Computed values

HSE06 run on HgGePAs [#9] finished: volume = 23.7 Å³/atom
PBEsol run on Mg2Mo3O8 [P63mc], La substituting for Mo, 1 in 6 (remark: doubtful: the cells may differ in a second way, such as a distortion that only some of them made, so their differences needn't come from the stated change) finished: density of states within about 0.4 eV of the Fermi energy = 0.226 states/eV per atom
r2SCAN+D3(BJ) run on WSeS [#12] finished: average nearest-neighbor distance around Se (CN = 3) = 2.532 Å, average nearest-neighbor distance around S (CN = 3) = 2.404 Å
PBEsol+SOC run on Np-Pd-In compound Np2Pd2In [#127], (100) slab, 3.8 Å thick (remark: not the ground state) finished: work function Φ = 3.29 eV
r2SCAN0 run on strontium zirconium manganese oxide (Sr2ZrMnO6) [#225], F(O) defect, 1 out of 24 (remark: not the ground state) finished: computed energy gap between occupied and unoccupied states = 2.897 eV, total spin moment per cell = 13 μB, largest atomic spin magnetic moment = 3.491 μB
vdW-DF-C09 run on La-Ir-Al-Sn compound La2Ir4AlSn3 [#115], V(Sn)× defect (5-fold site), 30 atoms per supercell finished: density of states within about 0.4 eV of the Fermi energy = 0.708 states/eV per atom
evGW0@r2SCAN run on B3 AlSb finished: computed band gap = 1.86 eV [lab value: band gap = 1.6 eV]
PBEsol run on MgHgZn2Te4 [I-4] finished: bulk modulus B = 44 GPa
PBEsol run on zirconium nickel phosphide (ZrNi4P2) [#136], (001) slab, 3.5 Å thick finished: surface energy per unit area = 2.23 J/m2
r2SCAN run on Co3Si [Cmcm], (001) surface, 7.3 Å film finished: mean distance to the closest neighbouring atom = 2.365 Å, height difference between the highest and lowest nuclei in the film = 5.703 Å, min. internuclear distance = 2.340 Å
vdW-DF2 run on V-Mo-Cr compound V4MoCr3 [#47], Fe(Cr) defect (14-fold site), 1 out of 12 (remark: doubtful: it includes the strain energy of another functional's geometry) finished: substitution energy E_sub = -0.48 eV
HSE06 run on Mg-La-Bi compound MgLa3Bi5 [#193], Ge(Bi) defect (8-fold site), 1 out of 20 finished: substitution energy E_sub = 0.91 eV
HISS run on hafnium sulfide (Hf2S3) [#148], (11-20) slab, 12.1 Å thick finished: density of states within about 0.2 eV of the Fermi energy = 0.211 states/eV per atom
MGGAC run on PdNi2CoZr2Ge3 [#38] finished: density of states within about 0.4 eV of the Fermi energy = 0.612 states/eV per atom
r2SCAN+rVV10 run on HgCdSSe [#6], Zn(Cd) defect (site 1 of 2), 1 out of 8 finished: substitution energy E_sub = -0.24 eV
r2SCAN run on lithium zirconium selenide (LiZrSe2) [#164] finished: a-axis lattice constant = 3.743 Å, c = 6.667 Å, density = 5.256 g/cm3, mean distance to the closest neighbouring atom = 2.728 Å, min. internuclear distance = 2.727 Å
optB88-vdW run on ordered Ta0.75Nb0.25C [#42] finished: density of states within about 0.4 eV of the Fermi energy = 0.751 states/eV per atom
r2SCAN run on W-Pt-Pd compound WPt14Pd [#123], V(Pt)× defect (site 1 of 5), 32 atoms per supercell finished: mean outward NN displacement Δr around the defect = -0.056 Å, largest atomic shift in the host crystal = 0.056 Å
r2SCAN+D3(BJ) run on niobium selenide (NbSe2) [#194], Re(Nb) defect (site 1 of 2), 1 out of 12 finished: a-axis lattice constant = 3.463 Å, c = 25.12 Å, volume change per atom = 0.218 %
r2SCAN run on Hg6CdSeTeS5 [#8] finished: elastic-constant Debye temperature T_D = 155.6 K
HSE06 run on pyrochlore Sn2Gd2O7, P(O) defect (next to 4 Gd), 1 out of 28 (remark: doubtful: the k-mesh, or the interpolation on it, may be too coarse) finished: computed largest spacing between adjacent energy levels near the Fermi level = 1.955 eV [lab value: undoped Sn2Gd2O7 (Fd-3m): band gap = 4.9 eV (experimental value quoted from Pei et al.)]
PBEsol run on Sc-Cu-Al compound Sc5Cu4Al [#123] finished: volume = 17.0 Å³/atom
HSE06 run on Mn-Pt compound Mn3Pt [#221], (311) slab, 5.4 Å thick (remark: doubtful: it includes the strain energy of another functional's geometry) finished: surface energy per unit area = 0.08 J/m2
EAM (force field) run on Ag-Cu compound Ag6Cu [#166], (11-20) slab, 4.3 Å thick finished: surface energy per unit area = 1.06 J/m2